## cubic Sc₂O₃
DFT (PBEsol) results
bulk modulus K: 179 GPa
experimental value: bulk modulus = 154 GPa

## tetragonal BaWO₄
AM05, under hydrostatic pressure results
bulk modulus K: 57 GPa
experimental value: bulk modulus = 57 GPa

## hexagonal W₅B₂₁ (P6₃/m)
DFT-LDA results
formation energy per atom: -0.25 eV atom⁻¹

## orthorhombic SbO₂ (Pna2₁)
r2SCAN+rVV10, corrected for spin-orbit coupling results
formation energy per atom: -1.55 eV atom⁻¹
experimental value: formation enthalpy = -907.5 kJ/mol for Sb2O4 (cervantite, 298.15 K)

## pyromorphite (Pb₅(PO₄)₃Cl)
r2SCAN+D3 results
remark: of the electrons alone, at long wavelengths
real part of the refractive index: 2.03
birefringence magnitude: 0.00154
experimental value: refractive index = 2.06 (pyromorphite, at 589 nm), size of the birefringence = 0.008 (pyromorphite, single crystal, at 589 nm)

## tetragonal Na₅Al₃F₁₄ (P4/mnc)
HSE06 hybrid DFT results
formation energy per atom: -3.38 eV atom⁻¹
experimental value: formation enthalpy = -7581.4 kJ/mol (chiolite, single crystal, 298.15 K, solid-electrolyte emf)

## scheelite-type SrMoO₄ (I4₁/a)
r2SCAN meta-GGA results
formation energy per atom: -2.76 eV atom⁻¹
experimental value: formation enthalpy = -1548 kJ/mol, or -2.674 eV/atom (powder, 298.15 K, solution calorimetry)

## KTP-type TlTiO(PO₄)
revPBE+D3 results
remark: D3 may have made this false
unit cell dimension a: 13.132 Å
length of lattice vector b: 6.615 Å
unit-cell edge length c: 10.558 Å
experimental value: a = 12.906, b = 6.468, c = 10.519 Å (293 K, diffraction, on the paper's own axes)

## VMoO5 (P4/n)
LAK results
unit cell dimension a: 6.619 Å
unit-cell edge length c: 4.315 Å
experimental value: a = 6.608, c = 4.265 Å

## SrIn2As2 (P63/mmc)
r2SCAN+D4 results
isotropic modulus of rigidity: 33.3 GPa
E_iso: 82.1 GPa
polycrystalline Poisson's ratio ν: 0.235
elastic stiffness constant C11: 98.2 GPa
elastic stiffness constant C12: 28.2 GPa
elastic stiffness constant C13: 28.9 GPa

## aluminate sodalite Ca₄Al₆WO₁₆ (I4̄3m)
rev-vdW-DF2 results
formation energy per atom: -3.08 eV atom⁻¹

## orthorhombic Cs₂AgF₄ (Cmce)
B3LYP results
calculated electronic band gap: 2.78 eV
experimental value: Cs2AgF4 (phase not stated): optical gap = 2.2 eV (charge-transfer absorption, optical absorption)

## AgCd2GaS4 (Pmn21)
AM05 results
unit cell dimension a: 8.097 Å
length of lattice vector b: 6.907 Å
unit-cell edge length c: 6.588 Å
experimental value: a = 8.139, b = 6.939, c = 6.601 Å (293 K, diffraction, on the paper's own axes)

## tetragonal KN₃
r2SCAN meta-GGA results
total (electronic + ionic) dielectric constant: 5.2
experimental value: static permittivity = 6.9

## monoclinic RbBiGeS₄ (P2₁/c)
r2SCAN0 results
calculated electronic band gap: 3.79 eV
experimental value: RbBiGeS4 (monoclinic): band gap = 2.23 eV

## α-K₂Hg₃Sn₂S₈, geometry optimized at the r²SCAN+rVV10 level
LAK results
calculated minimum direct band gap: 2.48 eV

## spinel Tm₂CdS₄
BEEF-vdW results
unit cell dimension a: 11.223 Å
experimental value: a = 11.1 Å (spinel)

## chalcopyrite AgGaSe₂, r2SCAN-optimized structure
r2SCANh results
calculated minimum direct band gap: 1.41 eV
experimental value: band gap = 1.8 eV (powder, optical band gap)

## triclinic V₄O₇ (P1̄)
vdW-DF3-opt2 results
V spin magnetic moment ms: 1.24 Bohr magnetons

## rhombohedral SbI₃
r2SCANh results
mean atomic volume: 45.2 Å³/atom
experimental value: volume = 42.20 Å³/atom (diffraction)

## orthorhombic In₄Se₃ (Pnnm)
r2SCAN+rVV10 results
mean atomic volume: 27.7 Å³/atom

## rock-salt NaI
SCAN results
elastic stiffness constant C33: 36.2 GPa
elastic stiffness constant C44: 7.7 GPa
elastic stiffness constant C66: 7.7 GPa
experimental value: C44 = 7.33 GPa (cubic, single crystal)

## orthorhombic InBr (Cmcm)
optB88-vdW results
unit cell dimension a: 4.525 Å
length of lattice vector b: 12.437 Å
unit-cell edge length c: 4.661 Å
experimental value: a = 4.46, b = 12.39, c = 4.73 Å (diffraction, on the paper's own axes)

## 1T-NiTe₂
PBE+U results
total magnetic moment per atom: 0.29 μ_B/atom